{"compound": "B2S3", "space_group": "C2, No. 5", "method": "DFT (r2SCAN)", "density [g/cm3]": 0.95, "energy relative to competing phases [meV atom⁻¹]": 36, "E_coh [eV/atom]": 4.71, "measured": "B2S3 (amorphous): density = 1.55 g/cm³ (298 K); B2S3 (phase not stated): cohesive energy = 4.4 eV per atom (heats of formation)"}
{"compound": "Ca2CuO3", "space_group": "Immm, No. 71", "method": "DFT (r2SCAN)", "volume per atom [A^3/atom]": 12.4, "measured": "volume = 12.56 Å³/atom (diffraction)"}
{"compound": "Cs2MgAu4(102) surface", "space_group": "Pnma, No. 62", "method": "DFT (r2SCAN)", "specific surface energy [J m-2]": 0.30}
{"compound": "Pt2Au2ZrO5", "space_group": "Pmn21, No. 31", "method": "DFT (r2SCAN)", "density [g/cm3]": 11.93, "energy relative to competing phases [meV atom⁻¹]": 122, "E_coh [eV/atom]": 5.11, "density of states at the Fermi level [per eV per atom]": 0.17}
{"compound": "Ca3C3I2", "space_group": "Cmcm, No. 63", "method": "r²SCAN+rVV10", "density [g/cm3]": 3.86, "energy relative to competing phases [meV atom⁻¹]": 82, "E_coh [eV/atom]": 4.88}
{"compound": "BaSrHfFePN2H", "space_group": "Pmmn, No. 59", "method": "DFT (r2SCAN)", "magnetic moment per atom [μB per atom]": 0.00}
{"compound": "FeBeB2", "space_group": "Amm2, No. 38", "method": "DFT (PBEsol)", "remark": "the magnetic order is undecided", "magnetic moment per atom [μB per atom]": 0.00}
{"compound": "Zn2OTe", "space_group": "P1, No. 1", "method": "r²SCAN+rVV10", "remark": "the magnetic order is undecided", "magnetic moment per atom [μB per atom]": 0.03}